Simulation summary

Within PBE+rVV10L, trigonal InGa3Se4 (indium gallium selenide) in P3m1 (-1.5% uniaxial strain along [11-20]) is found to have a calculated min. direct gap of 0.614 eV.

Within GGA-PBE, C40 chromium disilicide (at 4.5 GPa) is found to have a calculated min. direct gap of 0.549 eV. When CrSi2 (P6222) at ambient pressure is measured, the smallest direct gap is 0.67 eV (optical absorption).

trigonal Mg2Cd4S3Se3 in P3m1 (at 6 GPa) was studied in HSE06@PBE, where its calculated min. direct gap equals 2.066 eV.

orthorhombic Ga4PAs3 in Amm2 was studied in B3LYP, where its calculated min. direct gap equals 1.896 eV. When Ga4PAs3 (alloy, F-43m) is measured, the band gap is 1.72 eV (film, photoluminescence).

Within PBEsol+D3, BaB2S4 in Cc is found to have a calculated min. direct gap of 2.496 eV.

tetragonal Mg2ZrTiO6 (magnesium zirconium titanium oxide) in P4/mmm was studied in DFT-LDA, where its calculated min. direct gap equals 1.004 eV.

Within PBE0@PBE, InAlO3 in R3c (+1.5% biaxial strain in the (0001) plane) is found to have a calculated min. direct gap of 4.356 eV.

Within PBE0@PBE, hexagonal SnSSe in P63mc (-0.75% biaxial strain in the (0001) plane) is found to have a calculated min. direct gap of 2.298 eV.

Within HSE06@PBE, monoclinic GaAl3AsSb3 in Cm (+2% biaxial strain in the (100) plane) is found to have a calculated min. direct gap of 0.685 eV.

Within GW (G0W0@PBE), tetragonal hafnium germanate (HfGeO4) in P-4m2 (on the lattice of HfZrO4) is found to have a calculated min. direct gap of 0.727 eV.

Within GW (G0W0@LDA), fluorite cadmium fluoride is found to have a calculated min. direct gap of 6.354 eV. Experiment gives CdF2 (Fm-3m) a smallest direct gap of 8.4 eV.

Within DFT-LDA, an isolated sheet of GeSc2Se2Te2 (remark: doubtful: the gap is so narrow that the bands may be crossed or inverted) is found to have a calculated min. direct gap of 0.597 eV.

Within HSE06@PBE, rhombohedral Ba2SrTeO6 in R-3 is found to have a calculated min. direct gap of 5.394 eV.

Within HSE06@PBE, Al3PAsSb in P3m1 is found to have a calculated min. direct gap of 1.226 eV.

Within DFT-LDA, hexagonal zinc telluride (ZnTe) in P63mc (-1% biaxial strain in the (0001) plane) is found to have a calculated min. direct gap of 1.138 eV. Experiment gives unstrained ZnTe (F-43m) a band gap of 2.3 eV (300 K).

Within PBE+D3(BJ), wurtzite zinc selenide in P63mc (-0.75% biaxial strain in the (0001) plane) is found to have a calculated min. direct gap of 1.365 eV. In the lab, unstrained ZnSe (wurtzite, P63mc) shows a band gap of 2.8 eV (0 K, direct).

Within AM05, ScAlO3 in R32 (+1.5% biaxial strain in the (11-20) plane) is found to have a calculated min. direct gap of 4.422 eV.

TaVO5 in I4mm (at 4 GPa) was studied in rev-vdW-DF2, where its calculated min. direct gap equals 0.164 eV.

rutile SnO2 in P42/mnm (+3.38% shear strain between [100] and [001]) was studied in HSE06@PBE, where its calculated min. direct gap equals 2.711 eV. In the lab, unstrained SnO2 (P42/mnm) shows a band gap of 3.6 eV (bulk).

Within GGA-PBE, Ga4Al2P5As in Pmm2 (at 3 GPa) is found to have a calculated min. direct gap of 1.582 eV.

monoclinic YAl2N3 (yttrium aluminum nitride) in P21/m (on the lattice of YSc2N3) was studied in HSE, where its calculated min. direct gap equals 3.232 eV.

Within PBE0@PBE, hexagonal Ga2AlN3 (gallium aluminum nitride) in P63mc (+1.12% shear strain between [0001] and [11-20]) is found to have a calculated min. direct gap of 4.502 eV. Measurements on Ga2AlN3 (alloy, P63mc) find a band gap of 4.09 eV (film, photoluminescence peak).

CsKClI in R3m (+3.38% shear strain between [1-100] and [0001]) was studied in GGA-PBE, where its calculated min. direct gap equals 3.784 eV.

Within HSE, GaAlAsSb in P3m1 is found to have a calculated min. direct gap of 0.831 eV.